[DFT (r2SCAN)] H4Na2Pd (space group I4/mmm): mean Bader basin volume (Na) = 9.5 Å³, mean Bader basin volume (Pd) = 27.0 Å³, mean Bader basin volume (H) = 11.1 Å³
[DFT (r2SCAN)] Cu4Ge4Tm3 (space group Immm): wavelength (dip in reflectance) = 520 nm, reflectance (dip in reflectance) = 43 %
[r2SCAN+U] ZnV3O7 (space group Pnma): electron mass (along b) = 4.1 m_e, electron mass (along c) = 4.3 m_e, electron mass (along a) = 13 m_e
[DFT (r2SCAN)] Ir5Mg (space group R32): states at Fermi level with spin-orbit coupling = 1.16 per eV per atom, cohesive energy with spin-orbit coupling = 5.71 eV/atom
[DFT (r2SCAN)] InSr6Zn5 (space group Cmmm): mean Bader charge (Sr) = 1.24 e, mean Bader charge (Zn) = -1.20 e, mean Bader charge (In) = -1.48 e
[DFT (r2SCAN)] B4MnTi (space group P6/mmm): elastic constant (C11) = 635 GPa, elastic constant (C12) = 86.6 GPa, elastic constant (C13) = 90.9 GPa, elastic constant (C33) = 371 GPa, elastic constant (C44) = 188 GPa
[DFT (r2SCAN)] Ti3WAl (space group C2/m): elastic constant (C44) = 71.5 GPa, elastic constant (C55) = 75.7 GPa, elastic constant (C66) = 47.1 GPa, elastic constant (C15) = 4.3 GPa, elastic constant (C25) = 9.4 GPa, elastic constant (C35) = -23.7 GPa
[r2SCAN+rVV10] C14H12Ag2N2O4 (space group C2/c): electron mass within layers = 2.9 m_e, electron density of states mass = 5.5 m_e, effective density of conduction states at 300 K = 3.2e+20 per cm³, distance to the next conduction band = 0.02 eV, hole mass = 4.1 m_e, hole mass within layers = 2.8 m_e
[r2SCAN+rVV10] Ag2AuCuO4 (space group Immm): volume = 14 Å³ per atom
[r2SCAN+U] YVO3 (space group P63cm): mean Bader basin volume (Y) = 11.9 Å³, mean Bader basin volume (V) = 9.3 Å³, mean Bader basin volume (O) = 13.9 Å³
[DFT (r2SCAN)] LaSc7 (space group Fm-3m): mean Bader basin volume (La) = 41.2 Å³, mean Bader basin volume (Sc) = 24.1 Å³
[DFT (r2SCAN)] Gd2In (space group P63/mmc): volume = 29 Å³ per atom [measured: volume 28.57 Å³/atom (diffraction)]
[DFT (r2SCAN)] Cu2Ga (space group P-62m): states at the Fermi level = 0.26 per eV per atom
[r2SCAN shifted to the HSE06 gap+SOC] BaKO4Pa (space group I4mm): onset of direct absorption at 1 per μm = 5.23 eV, computed onset above band gap = 0.53 eV, onset of direct absorption at 10 per μm = 6.11 eV, direct absorption at 589 nm = 0.00 per μm, efficiency of an ideal solar cell 0.5 μm thick by direct absorption = 0.0 %
[DFT (r2SCAN)] Ti10PdSb5 (space group I422): states at the Fermi level = 0.60 per eV per atom
[r2SCAN+rVV10] Bi3Ca2In2 (space group C2/m): absorption of a small sphere in water (400 to 700 nm) = 11 μm²/μm³, absorption of a small sphere in water (700 to 1350 nm) = 4.0 μm²/μm³
[DFT (r2SCAN)] MgZn3 (space group P63/mmc): states at the Fermi level = 0.23 per eV per atom
[DFT (r2SCAN)] hexagonal PbPt: interband ε2 (0.5 eV) = 25, interband ε2 (0.75 eV) = 28, interband ε2 (1 eV) = 38, interband ε2 (1.25 eV) = 31, interband ε2 (1.5 eV) = 31, interband ε2 (2 eV) = 15
[DFT (r2SCAN)] Ge4Ni7 (space group Imm2): formation energy = -0.2 eV per atom
[DFT (r2SCAN)] Co2In5Ti4 (space group P2/m): volume = 18 Å³ per atom
[DFT (r2SCAN)] Ag8InAl2 (space group P-1): states at the Fermi level per eV per atom of its element (Ag 4d) = 0.044, states at the Fermi level per eV per atom of its element (In 5s) = 0.069, states at the Fermi level per eV per atom of its element (In 5p) = 0.44, states at the Fermi level per eV per atom of its element (Al 3p) = 0.49
[DFT (r2SCAN)] Ag3AmF7 (space group Cm): electron density of states mass = 18 m_e, effective density of conduction states at 300 K = 1.9e+21 per cm³, distance to the next conduction band of its spin = 0.19 eV, distance to the conduction bottom of the other spin = 1.91 eV, hole mass = 8.0 m_e, hole density of states mass = 6.4 m_e
[DFT (r2SCAN)] Na4SSe (space group P4/mmm): electron density of states mass = 0.29 m_e, effective density of conduction states at 300 K = 3.9e+18 per cm³, distance to the next conduction band = 1.13 eV, hole mass = 2.6 m_e, hole density of states mass = 11 m_e, effective density of valence states at 300 K = 8.6e+20 per cm³
[DFT (r2SCAN)] In2Pd8Sc (space group C2/m): formation energy = -0.6 eV per atom